crystal; symmetry; case; functional; remark; result; measured
AuCNb2; R-3m; +0.5% biaxial strain in the (10-10) plane; PBEsol+DMFT; -; "largest screened d-shell local moment in the paramagnetic phase 0.081 μ_B; largest instantaneous d-shell magnetic moment 1.696 μ_B; ratio of the quasiparticle effective mass to the band mass 1.076"; -
layered LiNbO2; -; -; hybrid DFT (HSE06); -; theoretical bandgap 2.41 eV; -
LaLiO2; P6_3/mmc; -; DFT-LDA; doubtful: it includes the strain energy of another functional's geometry; formation enthalpy -3.01 eV per atom; -
CuLaPt2; Cmmm; -; hybrid DFT (HSE06); -; DOS near EF (about ±0.4 eV) 0.195 states/eV per atom; -
Pt2S2Te4Zr; P3m1; at 0.5 GPa; optB88-vdW; -; average volume per atom 24.8 A^3/atom; -
InMg2Pd3; R-3m; -; MS-B86bl; -; formation enthalpy -0.53 eV per atom; -
TaNbPt2S6Se2; Cm; -4.5% biaxial strain in the (001) plane; r²SCAN+D3(BJ); -; "DOS near EF (about ±0.4 eV) 0.342 states/eV per atom; strain energy per atom 29.48 meV atom⁻¹; direction-averaged in-plane stress σip (positive for tension) -5.816 GPa"; -
BeHgS4Zn2; R3m; -; hybrid DFT (HSE06); -; "volumetric mass density 4.895 g/cm³; average nearest-neighbor distance ⟨dNN⟩ 2.279 angstrom; unit-cell parameter a 3.804 angstrom; lattice constant c 38.05 angstrom; ⟨dNN⟩ (Be site, 4-fold coordination) 2.229 angstrom"; -
BaCu2As2; P4/nmm; +2.4% shear strain between [001] and [100]; DFT-LDA; -; "DOS near EF (about ±0.2 eV) 0.368 states/eV per atom; strain energy per atom 2.327 meV atom⁻¹; shearing stress 1.617 GPa"; -
pyrochlore Lu2O7V2; Fd-3m; at 6 GPa; DFT (PBEsol); -; "DOS near EF (about ±0.4 eV) 0.474 states/eV per atom; spin polarization near EF 97.43 %; largest local magnetic moment (spin contribution) 0.853 μ_B"; Lu2O7V2 (Fd-3m) at ambient pressure: ordered moment = 0.97 μB (powder, for V, 5 K, SQUID saturation moment per V)
CuW; P6_3/mmc; -; PET-MAD-S 1.6 (machine-learned potential); -; average volume per atom 14.9 A^3/atom; -
TiIrGa5; P4/mmm; -; PET-OMat-S (machine-learned potential); -; K0 104 GPa; -
CsFH; C2/m; -0.75% uniaxial strain along [100]; vdW-DF3-opt1; -; average volume per atom 21.4 A^3/atom; -
Mg3Pd2Pt; P4/mmm; -; hybrid DFT (HSE06); -; DOS near EF (about ±0.4 eV) 0.216 states/eV per atom; -
ordered Cd0.2Zn0.8O; R3m; -; r²SCAN+D4; -; electron band mass 0.14 m_e; -
NbNi2TiZn2; P-3m1; +1% uniaxial strain along [1-100]; optB88-vdW; -; DOS near EF (about ±0.2 eV) 0.466 states/eV per atom; -
ordered Mg0.8Zn0.2O; C2/m; -; PET-MAD-S 1.6 (machine-learned potential); -; average volume per atom 9.4 A^3/atom; -
GaNi2Zr3; P4/mmm; -; PET-OMat-S (machine-learned potential); -; "single-crystal elastic constant C44 37.67 GPa; VRH Poisson's ratio 0.379; longitudinal wave speed cL in a polycrystal 4.660 km s⁻¹; aggregate shear-wave velocity VS 2.054 km s⁻¹; Debye characteristic temperature from elastic data 267.0 K"; -
HfTi2V6Mn3; Immm; -3.6% biaxial strain in the (001) plane, other dimensions held; DFT (r2SCAN); -; "average nearest-neighbor distance ⟨dNN⟩ 2.452 angstrom; min. Ti–1NN distance 2.493 angstrom; distance from titanium to the furthest atom in its first coordination sphere 2.997 angstrom"; -
F6SSr; C2/m; -; SG4; doubtful; hole effective mass (harmonic mean over directions) 1.672 m_e; -
Si2Sn; P2/m; -; GFN1-xTB (tight binding); -; average volume per atom 25.0 A^3/atom; -
As2Ga3InSb2; R3m; +3% biaxial strain in the (11-20) plane, other dimensions held; DFT (r2SCAN); -; theoretical bandgap 0.00 eV; -
CN3Zr4; Cmmm; -; PET-OMAD-S (machine-learned potential); -; K0 234 GPa; -
Al4LuS8Sc; C2/m; -; PET-MAD-S 1.6 (machine-learned potential); -; "isotropic shear modulus μ (Hill approximation) 31.14 GPa; Young's modulus E in the Hill approximation 82.21 GPa; VRH Poisson's ratio 0.320; longitudinal wave speed cL in a polycrystal 5.796 km s⁻¹; aggregate shear-wave velocity VS 2.983 km s⁻¹; Debye characteristic temperature from elastic data 367.6 K"; -